| compound | space group | case | observed | method | remark | result |
|---|---|---|---|---|---|---|
| Se | P3121 | - | smallest direct gap 1.95 eV (at an unstated temperature) | PBE+D3(BJ) | - | calculated lowest direct band-gap energy E_dir 0.510 eV |
| sillimanite (Al₂SiO₅) | Pnma | +0.8% biaxial strain in the (100) plane | - | PBEsol | - | mh* (harmonic average over directions) 2.439 m0; strain energy Es 1.197 meV atom⁻¹; mean biaxial stress (tension positive) 2.431 GPa |
| Sr2OCl2 | Cmmm | - | - | HSE06@PBE | - | calculated E_gap 5.07 eV |
| TaSiC₂ | P6₃mc | +2.25% biaxial strain in the (0001) plane | - | PBEsol | - | unit-cell edge length a 3.262 angstrom; lattice parameter c 10.91 angstrom; density 7.698 g/cm³; average nearest-neighbor distance ⟨dNN⟩ 1.972 angstrom; shortest Ta–neighbor distance in the first coordination shell 2.057 angstrom; maximum distance from Ta to its first-shell neighbors 2.139 angstrom |
| ScInN2 | Pm | +3% uniaxial strain along [100] | - | r2SCANh | - | calculated E_gap 2.57 eV |
| tetragonal BaTiO₃ | P4mm | - | - | vdW-DF-cx | doubtful | mh* (harmonic average over directions) 1.157 m0 |
| LiAuO | I4/mmm | - | - | PBE | - | density 8.786 g/cm³; average nearest-neighbor distance ⟨dNN⟩ 2.022 angstrom; unit-cell edge length a 9.190 angstrom; lattice parameter c 3.937 angstrom; ⟨dNN⟩ (Au site, 2-fold coordination) 2.084 angstrom |
| cubic PbHfO₃ | Pm3̄m | - | PbHfO3 (perovskite, Pbam): band gap 3.4 eV (optical measurement) | HSE06 | - | calculated E_gap 3.48 eV |
| Sr₂VSnS₆ | P3̄m1 | at 6 GPa | - | HSE06 | - | magnetization M 0.10 μB per atom |
| Zn₈S₅Se₃ | P3m1 | - | - | Stillinger-Weber (force field) | - | K0 84 GPa |
| K2NiF4-type Ba₂RuO₄ | I4/mmm | +1% uniaxial strain along [100] | - | PBE | - | mean density of states in a window of roughly ±0.2 eV centred on EF 0.571 states/eV per atom; strain energy Es 0.360 meV atom⁻¹; tension-positive uniaxial stress 0.876 GPa |
| Nb₄TaN₅ | R3̄m | - | - | LDA | - | density 9.989 g/cm³; average nearest-neighbor distance ⟨dNN⟩ 2.172 angstrom; unit-cell edge length a 3.083 angstrom; lattice parameter c 37.72 angstrom; ⟨dNN⟩ (Ta site, 6-fold coordination) 2.160 angstrom |
| SnPbSeTe | Pmn2₁ | - | - | rev-vdW-DF2 | - | maximum distance from Sn to its first-shell neighbors 2.870 angstrom |
| CdZnO₂ | P3m1 | +0.5% biaxial strain in the (0001) plane | - | HSEsol | - | calculated lowest direct band-gap energy E_dir 1.336 eV |
| Mn₃Co₃S₈ | R3̄m | -1.2% biaxial strain in the (0001) plane | - | BLYP | - | mean density of states in a window of roughly ±0.4 eV centred on EF 0.626 states/eV per atom; degree of spin polarisation around EF 10.49 %; highest spin magnetic moment among all atomic sites 2.661 μB |
| NbSiC₂ | P6₃mc | - | - | PET-OMat-S (machine-learned potential) | - | C44 53.93 GPa |